formula; symmetry; case; method; remark; result; measured
C₂H₆Zn; #14; -; r2SCAN+D3(BJ); -; calculated smallest valence-to-conduction band gap at the same k-point 4.924 eV; -
hcp Sn; P63/mmc; -; SevenNet-l3i5 (machine-learned potential); without LO-TO splitting; top zone-centre optical mode 72 cm-1; Sn (beta-Sn, body-centred tetragonal, I41/amd): highest zone-centre phonon 125.1 cm⁻¹ (300 K, Raman scattering)
Cu₂MgCl₆; #12; -; HSE06; -; maximum spin magnetic moment on a single atom 0.688 Bohr magnetons; -
CrLaO₃; #167; -; PBEsol; doubtful; effective mass of electrons 0.83 m_0; -
TaHg3; P-6m2; on the lattice of TaAu3; PET-OMat-S (machine-learned potential); -; "polycrystalline shear modulus in the Voigt-Reuss-Hill approximation 46.51 GPa; isotropic Young's modulus in the Voigt–Reuss–Hill (VRH) scheme 129.5 GPa; elastic constant C11 238.7 GPa; elastic constant C12 178.7 GPa; elastic constant C13 167.2 GPa; elastic constant C33 317.6 GPa"; -
La3Ru2Ge3; C2/m; -; HSE06; doubtful: it includes the strain energy of another functional's geometry; E_form -0.7 eV/atom; -
Ga₂Co₂Sc; #139; fixed YCo₂Ga₂ cell; PBEsol+DMFT; -; "maximum long-time d-shell magnetic moment in the paramagnetic phase 0.173 Bohr magnetons; largest unscreened (instantaneous) d-shell local moment 1.446 Bohr magnetons; m*/m_band 1.327"; -
NiCaSi₂; #166; -; LDA; -; mean atomic volume 17 Å^3/atom; -
Sr₉Te₂SeC₉; #189; fixed Ca₉Te₂SeC₉ cell; SCAN+rVV10; -; effective mass of electrons 1.24 m_0; -
Ga₄AlNP₄; #1; (001) plane strained biaxially by -2.4%; HSE06; -; calculated band-gap energy 2.1 eV; -
ZnCuCoSr; #160; fixed SrPdCuZn cell; vdW-DF-cx; -; "mean density of states in a window of roughly ±0.2 eV centred on E_F 0.981 states/eV per atom; avg. Fermi velocity v_F 2.401 10⁵ m/s; spin polarization near the Fermi level -40.03 %; maximum spin magnetic moment on a single atom 0.668 Bohr magnetons"; -
AsO₂; #12; -; optPBE-vdW; -; calculated smallest valence-to-conduction band gap at the same k-point 2.873 eV; -
HfK₂ClBr₅; #107; -; TASK; doubtful; effective mass of electrons 1.74 m_0; -
Zr₂SrCaO₆; #121; at p = 4 GPa; r²SCAN; -; mean atomic volume 13 Å^3/atom; -
AlAuTeSe; #99; at p = 2 GPa; PBEsol; -; mean atomic volume 21 Å^3/atom; -
Ga₂MoZr₂; #127; -; PET-OMAD-S (machine-learned potential); -; "elastic constant C11 84.44 GPa; elastic constant C12 252.9 GPa; elastic constant C13 95.35 GPa; elastic constant C33 180.9 GPa; elastic constant C44 91.17 GPa"; -
Cd₈SeS₃Te₄; #5; -; Stillinger-Weber (force field); -; bulk modulus B 49 GPa; -
SnTi₂Hf₂S₁₀; #12; (100) plane strained biaxially by +2.4%; vdW-DF-cx; -; calculated band-gap energy 0.4 eV; -
Ta6Ni7; R-3m; -; PET-OMat-S (machine-learned potential); -; E_form -0.3 eV/atom; -
HfZnO₃; #148; -; r2SCANh; -; mean atomic volume 11 Å^3/atom; -
TiRh7; Fm-3m; +1% biaxial strain in the (110) plane; r²SCAN; -; calculated band-gap energy 0.0 eV; -
Mn₃LaO₄; #223; -; TM; -; E_form -1.9 eV/atom; -
InBiTe₃; #160; -; LAK; -; calculated band-gap energy 0.0 eV; -
CuRhTi₆; #139; -; PET-MAD-S 1.6 (machine-learned potential); without LO-TO splitting; top zone-centre optical mode 268 cm-1; -
C₁₄H₉I; #62; at p = 6 GPa; LDA; -; calculated band-gap energy 1.9 eV; -
87R-SiC; -; uniaxially strained by +0.75% along [1-100]; LDA; -; calculated smallest valence-to-conduction band gap at the same k-point 3.103 eV; unstrained SiC (3C, F-43m): smallest direct gap 6.0 eV (298 K)
In₂MgSe₄; #227; -; HSE06+D3; -; mean atomic volume 25 Å^3/atom; -
CS₂; #60; at p = 1.5 GPa; rVV10; -; effective mass of electrons 1.02 m_0; -
LaCoSi2; Cmcm; on the lattice of LaCoGe2; PBEsol; -; mean density of states in a window of roughly ±0.2 eV centred on E_F 0.634 states/eV per atom; -
GaCd₂NaO₄; #121; -; HSE06; -; mean atomic volume 15 Å^3/atom; -
MgCs₂H₄; #139; -; r2SCAN0; -; calculated band-gap energy 5.0 eV; -
Ta₃MnB₄; #25; -; PBEsol; -; mean atomic volume 10 Å^3/atom; -